First-principles data

[DFT (r2SCAN)] C49 ZrSi2, under uniaxial strain of +2.25% in the [100] direction: V/N = 16.9 Å3/atom; vs measured: unstrained ZrSi2 (Cmcm): volume 16.79 Å³/atom (diffraction)
[SCAN] YSc2AlN4 (No. 12), biaxially strained by -1% in the (010) plane: directionally averaged hole effective mass (harmonic mean) = 0.420 m_e
[DFT (PBEsol)] Ca2V3O8 (No. 12), biaxially strained by -0.75% in the (001) plane: V/N = 11.6 Å3/atom
[hybrid DFT (HSE06)] MgTiO3 (No. 155), R32 ordering, 12% unlike pairs: density ρ = 3.711 g/cc, ⟨dNN⟩ = 1.906 Å, cell length a = 5.135 Å, lattice parameter c = 28.25 Å; vs measured: MgTiO3 (rhombohedral, R-3): density 3.84 g/cm³
[SevenNet-l3i5 (machine-learned potential)] WCoGe (No. 62) (remark: doubtful: it relaxed to a cell whose proportions differ from the given one's by over 8%): K0 = 230 GPa
[hybrid DFT (HSE06)] Ti8MnWCo2 (No. 12), shear strain of +3% between the [100] and [010] directions: calculated band gap Eg = 0.00 eV
[OFR2] Co2NiAg3 (No. 156), biaxially strained by +2% in the (0001) plane: density of states within about 0.2 eV of the Fermi energy = 0.880 states/eV per atom, near-EF spin polarization = -64.27 %, maximum site-projected spin moment = 1.874 μB
[DFT-LDA] Au5Sn (R32): calculated band gap Eg = 0.00 eV; vs measured: band gap 0 eV (a metal, no gap)